Calculated properties

When Ni is calculated with GGA-PBEsol, the V/N is 10.4 Å3/atom. In the lab, it shows a volume of 10.94 Å³/atom (diffraction).
We ran GGA-PBE on monoclinic AlGaSb2 (Cm, no. 8) and found that its V/N is 30.1 Å3/atom.
When Ga2Al2SbAs3 (Pm) is calculated with PET-OMAD-S (machine-learned potential), the V/N is 24.2 Å3/atom.
We ran GGA-PBEsol on Sn2SiGeO8 (P1) and found that its V/N is 14.5 Å3/atom.
We ran DFT-LDA on 3R-MoS2 (R3m) and found that its V/N is 16.8 Å3/atom. In the lab, it shows a volume of 17.73 Å³/atom (diffraction).
We ran MACE-MPA-0 (machine-learned potential) on rhombohedral YLa3O6 (R-3, no. 148) and found that its V/N is 17.8 Å3/atom.
When body-centered cubic V is calculated with r²SCAN, the V/N is 13.3 Å3/atom. Experiment gives it a volume of 13.94 Å³/atom (diffraction).
We ran GGA-PBEsol on GeSi4 (C2) and found that its V/N is 20.5 Å3/atom.
When cubic Al3GaN4 (P-43m, no. 215) is calculated with GGA-PBEsol, the V/N is 10.7 Å3/atom.
When Al2In2PAs3 (Pmm2) is calculated with GGA-PBE, the V/N is 25.6 Å3/atom.
We ran PBE+D3(BJ) on rhombohedral SbI3 and found that its V/N is 40.4 Å3/atom. Experimentally, it has a volume of 42.20 Å³/atom (diffraction).
When triclinic AuRbIBr2 (P-1, no. 2) is calculated with GGA-PBEsol, the V/N is 34.7 Å3/atom.